Simulation summary

compound & space group & system & theory & remark & result & lab value \\
\hline
Ga5As3Sb2 & Cm & - & revTPSS & doubtful: it includes the strain energy of another functional's geometry & formation energy from the elements -0.20 eV/atom & - \\
(001) rock-salt ScN surface & No. 225 & 6.7 Å film & PET-OMat-S (machine-learned potential) & - & surface energy σ 1.17 J/m² & - \\
HfSiO4 & No. 4 & Fe at the Si position (FeSi) (site 1 of 2), 1 in 4 & r2SCAN & doubtful & calculated widest band gap in the vicinity of the Fermi level 1.510 eV & undoped HfSiO4 (amorphous): band gap 6.0 eV \\
(11-20) KBiO3 surface & No. 167 & 6.0 Å film & PBE & - & E_vac − E_VBM 5.68 eV & - \\
(11-20) AlBNSb surface & No. 160 & 10.2 Å film & PBEsol & - & density of states within about 0.2 eV of the Fermi energy 0.136 states/eV per atom & - \\
(101) Zr2Fe surface & No. 140 & 10.4 Å film & WC & - & E_vac − EF 3.27 eV & - \\
W3Mo2 & C2/m & (110) surface, 8.4 Å film & PBEsol & - & surface energy σ 3.58 J/m² & - \\
Y3AlIn2N6 & No. 156 & - & PBE & doubtful: it includes the strain energy of another functional's geometry & formation energy from the elements -0.86 eV/atom & - \\
TaMoSe4 & No. 187 & Nb at the Ta position (NbTa), 1 in 4 & LDA & doubtful: it includes the strain energy of another functional's geometry & substitution energy -0.28 eV & - \\
Hf3ZrCN & No. 38 & - & PET-OMat-S (machine-learned potential) & - & minimum optical phonon frequency ω_min at the Γ point (imaginary modes negative) 49.70 cm^-1 & - \\
MoReS2Te2 & No. 44 & As at the Te position (AsTe) (next to 2 Mo and 1 Re), 1 in 8 & PBE & - & substitution energy 0.46 eV & - \\
CuAl4 & No. 139 & Ni at the Cu position (NiCu), 1 in 5 & PBE & - & lattice parameter along the a axis 2.835 Å; c-axis lattice parameter 18.92 Å; average nearest-neighbor distance at the 12-coordinate dopant site 2.661 Å; volumetric strain based on volume per atom -0.849 % & - \\
ZrTiSi4 & Amm2 & (010) surface, 5.4 Å film & optB88-vdW & - & density of states within about 0.2 eV of the Fermi energy 0.804 states/eV per atom & - \\
WSSe & No. 164 & - & PBE & - & calculated Eg (direct) 1.758 eV & WSSe (alloy, P63/mmc): optical gap 1.77 eV (1 layer, micro-photoluminescence peak) \\
WC-type NbN & - & O at the N position (ON), 1 in 18 & SevenNet-0 (machine-learned potential) & - & substitution energy -0.79 eV & - \\
tohdite (HAl5O8) & - & neutral O monovacancy (VO) (site 4 of 4), 28-atom cell, from the pure elements & LDA & doubtful: it includes the strain energy of another functional's geometry & E_form 7.44 eV & - \\
Ti4CN3 & Pm-3m & F substituting for C, 1 in 4 & PBEsol & - & density of states within about 0.4 eV of the Fermi energy 0.407 states/eV per atom & - \\
TaSnS2 & No. 194 & neutral Sn monovacancy (VSn), 32-atom cell & PBEsol & - & density of states within about 0.4 eV of the Fermi energy 0.371 states/eV per atom & - \\
Al2NP & No. 166 & - & PBEsol & - & lattice parameter along the a axis 3.141 Å; c-axis lattice parameter 16.59 Å; density 3.477 g/cm3; average distance from each atom to its closest neighbor 2.219 Å; separation of the closest pair of atoms 2.150 Å & - \\
Al2Se3 & Cc & neutral He interstitial, 30-atom cell, Se-rich & rSCAN & doubtful: it includes the strain energy of another functional's geometry & E_form 0.59 eV & - \\
GaAl2As3 & - & (010)-oriented slab, about 12 Å thick ({110} on the underlying cubic axes), with P for the outermost As & PW91 & - & electron affinity (EA) 4.23 eV & - \\
InGaAlAs3 & No. 8 & Mg at the Ga position (MgGa) (site 2 of 2), 1 in 6 & LDA & - & substitution energy 0.28 eV & - \\
Li2ZnOSe & No. 123 & neutral Zn antisite on the Li site (ZnLi), 40-atom cell, from the pure elements & SevenNet-0 (machine-learned potential) & - & E_form 1.76 eV & - \\
theta-Al2Cu & I4/mcm & (100) surface, 5.9 Å film & LDA & - & density of states within about 0.2 eV of the Fermi energy 0.397 states/eV per atom & - \\
A15 Zr3Au & - & - & LDA & - & density of states within about 0.4 eV of the Fermi energy 1.010 states/eV per atom & - \\
MgSiO3 & No. 12 & - & LDA & - & electron band mass 0.39 m0 & - \\
(10-10) wurtzite ZnO surface & No. 186 & 11.2 Å film & r2SCAN & - & E_vac − E_VBM 5.89 eV & ionisation energy 7.82 eV ((10-10) face) \\
TiO2 & No. 62 & - & r2SCAN & - & formation energy from the elements -3.30 eV/atom & TiO2 (phase not stated): formation enthalpy -218 kcal/mol (298 K) \\
LuFeGaO4 & Cm & - & vdW-DF & - & maximum spin magnetic moment on a single atom 3.664 μB & - \\
YPtBi & No. 160 & Zn at the Pt position (ZnPt), under -1.5% of biaxial strain in the (111) plane, 25% Zn & PBEsol & - & lattice parameter along the a axis 4.631 Å; c-axis lattice parameter 11.88 Å; average nearest-neighbor distance at the 8-coordinate dopant site 2.896 Å; volumetric strain based on volume per atom 2.028 % & - \\
cubic CoZrF6 & - & Sc at the Zr position (ScZr), 1 in 4 & r2SCAN & - & lattice parameter along the a axis 7.996 Å; average nearest-neighbor distance at the 6-coordinate dopant site 2.027 Å; volumetric strain based on volume per atom -2.003 % & - \\
(001) face-centered cubic Co surface & - & 3.5 Å film & PW91 & - & magnetization M 1.80 μ_B/atom & - \\